Li₂ScSbS₄ [C2/m, No. 12]; MACE-MPA-0 (machine-learned potential); volume 19.4 Å³/atom
HfSnSe₄ [P2/m, No. 10]; PBE+D3(BJ); volume 25.2 Å³/atom
HfZrNbN₃ [I4mm, No. 107]; DFT (PBEsol); volume 11.3 Å³/atom
NiAsSe [P2₁3, No. 198]; PET-OMat-S (machine-learned potential); volume 16.8 Å³/atom [experiment: volume 16.66 Å³/atom (diffraction)]
CsK₂ScV₂O₈ [P3̄m1, No. 164]; CHGNet 0.3.0 (machine-learned potential); volume 17.0 Å³/atom
Ga₂Al₂BiAs₃ [Fmm2, No. 42]; DFT (PBEsol); volume 24.9 Å³/atom
CuZr₂ [C2/m, No. 12]; DFT (PBEsol); volume 18.8 Å³/atom [experiment: CuZr2 (I4/mmm): volume 19.33 Å³/atom (diffraction)]
Hf4Zr3ScSi4Ge4 [Cm]; SevenNet-l3i5 (machine-learned potential); volume 18.2 Å³/atom
Ba₃Zr₂TiO₉ [P3̄m1, No. 164]; DFT (PBE); volume 14.4 Å³/atom
InAuNiSn [P3m1]; PET-OMat-S (machine-learned potential); volume 20.2 Å³/atom
ordered Hf₀.₅Zr₀.₅SeTe [P2/m, No. 10]; PBE+D3(BJ); volume 26.5 Å³/atom
FeCo₃ [Pm3̄m, No. 221]; PET-OMat-S (machine-learned potential); volume 11.1 Å³/atom
BiCl₄ [Cmmm, No. 65]; PBE+D3(BJ); volume 28.9 Å³/atom
wurtzite copper(I) chloride [P6₃mc, No. 186]; PET-OMAD-S+D3(BJ) (machine-learned potential); volume 17.8 Å³/atom [experiment: volume 21.25 Å³/atom (diffraction)]
ordered ZnSe₀.₅Te₀.₂₅S₀.₂₅ [I4̄2m, No. 121]; Stillinger-Weber (force field); volume 23.5 Å³/atom
ordered K₀.₅Na₀.₅Bi₄O₆I [Immm, No. 71]; DFT (PBEsol); volume 25.0 Å³/atom
NiRu₃Si₈ [Pm3̄m, No. 221]; PET-OMat-S (machine-learned potential); volume 14.8 Å³/atom
1T-platinum ditelluride; DFT (PBE); volume 25.9 Å³/atom [experiment: volume 24.43 Å³/atom (diffraction)]
TiCuAl₃ [P3m1, No. 156]; DFT (PBEsol); volume 16.3 Å³/atom
BaSrTiO4 [I4mm]; rigid-ion Morse (force field); volume 14.6 Å³/atom
ScInSi₂O₇ [C2, No. 5]; SevenNet-l3i5 (machine-learned potential); volume 12.1 Å³/atom
ordered ZrSe₁.₅Te₀.₅ [Cm, No. 8]; PBE+D3(BJ); volume 25.5 Å³/atom
SrCaHf2O4F4 [Pm]; DFT (PBE); volume 13.0 Å³/atom
AgSb [P4/mmm, No. 123]; DFT-LDA; volume 21.0 Å³/atom
potassium [Im3̄m, No. 229]; DFT (PBE); volume 72.0 Å³/atom [experiment: volume 71.77 Å³/atom (66 K, diffraction)]
Mg₄OF₆ [P4₂/nmc, No. 137]; SevenNet-0 (machine-learned potential); volume 10.7 Å³/atom
ordered Hf₀.₅Zr₂.₅N₄ [I4̄, No. 82]; DFT (PBEsol); volume 15.5 Å³/atom
GeSi₅ [I4̄m2, No. 119]; PET-OMat-S (machine-learned potential); volume 20.9 Å³/atom
ordered Mg₀.₂₅Zn₀.₇₅O [Amm2, No. 38]; r2SCAN meta-GGA; volume 12.4 Å³/atom
Sc₃AlGa₂N₆ [C2/m, No. 12]; DFT (PBEsol); volume 10.3 Å³/atom
RuCo5 [P2/m]; DFT (PBE); volume 11.5 Å³/atom
Be3MnCoZn3 [P-4m2]; DFT-LDA; volume 10.2 Å³/atom